When Rb₃Na₈Ca₂H₇ (rubidium sodium calcium hydride) [I4/mmm] is calculated with r2SCAN meta-GGA, the V/N is 27.7 Å³/atom. When NbOF2 [C2] is calculated with r2SCAN+D4, the V/N is 13.1 Å³/atom. When Pt₅TlP (platinum thallium phosphide) [P4/mmm] is calculated with r2SCAN meta-GGA, the V/N is 16.1 Å³/atom. When NbCO₄ [Cmm2] is calculated with r2SCAN+D4, the V/N is 15.3 Å³/atom. We ran r2SCAN+rVV10 on intermetallic CsHg₂ [Imma] and found that its V/N is 35.9 Å³/atom. We ran r2SCAN+rVV10 on Th₂Te₄O₁₁Cl₂ [P1̄] and found that its V/N is 18.6 Å³/atom. When cubic antiperovskite Ni₃InC is calculated with DFT (PBEsol), the V/N is 11.2 Å³/atom. When KAlGeO₄ [I4̄] is calculated with r2SCAN meta-GGA, the V/N is 15.9 Å³/atom. We ran vdW-DF-cx on SrAg4Sb2 [R-3m] and found that its V/N is 22.6 Å³/atom. In experiments on SrAg4Sb2 (R-3m), the volume is 23.19 Å³/atom (295 K, diffraction). We ran r2SCAN+rVV10 on orthorhombic PdS₂ and found that its V/N is 19.1 Å³/atom. In the lab, PdS2 (Pbca) shows a volume of 18.99 Å³/atom (diffraction). When Na₂PdP₂O₇ [P1̄] (spin-restricted) is calculated with r2SCAN+rVV10, the V/N is 13.6 Å³/atom. Experimentally, Na2PdP2O7 (C2/c) has a volume of 12.96 Å³/atom (diffraction). When Rb₅Ba₂O (rubidium barium oxide) [I4̄m2] is calculated with r2SCAN+rVV10, the V/N is 69.5 Å³/atom. When Cu2Ga3Se4Br3 [Pm] is calculated with r2SCAN+D4, the V/N is 27.7 Å³/atom. When KLiSe (potassium lithium selenide) [P4/nmm] is calculated with r2SCAN meta-GGA, the V/N is 24.4 Å³/atom. Measurements on KLiSe (P4/nmm) find a volume of 24.62 Å³/atom (diffraction). We ran r2SCAN meta-GGA on PaIr₂BeSi (protactinium iridium beryllium silicide) [I4mm] and found that its V/N is 15.6 Å³/atom. When Cs₂PdBr₆ (cesium palladium bromide) [I4/mmm] is calculated with r2SCAN+rVV10, the V/N is 32.3 Å³/atom. We ran r2SCAN meta-GGA on intermetallic Li₈SrAg [R3̄m] and found that its V/N is 23.0 Å³/atom. We ran r2SCAN meta-GGA on Sc2GeB2 [Cmmm] and found that its V/N is 13.2 Å³/atom. When intermetallic Ti₂Sn [P6₃/mmc] is calculated with r2SCAN+rVV10, the V/N is 18.0 Å³/atom. In experiments on Ti2Sn (P63/mmc), the volume is 17.81 Å³/atom (diffraction). We ran r2SCAN+rVV10 on KCd4SbP2 [R-3m] and found that its V/N is 26.1 Å³/atom. We ran HSE06 hybrid DFT on NaCl-type SnS and found that its V/N is 24.3 Å³/atom. When SnS (Fm-3m) is measured, the volume is 24.39 Å³/atom (diffraction). When NaSc4Se5 [R3m] is calculated with DFT (PBEsol), the V/N is 20.8 Å³/atom. We ran r2SCAN meta-GGA on Li₂Pb₂O₅ (lithium lead oxide) [C2/m] and found that its V/N is 12.6 Å³/atom. We ran r2SCAN+D4 on HgUO₄ (mercury uranium oxide) [R3̄m] and found that its V/N is 13.0 Å³/atom.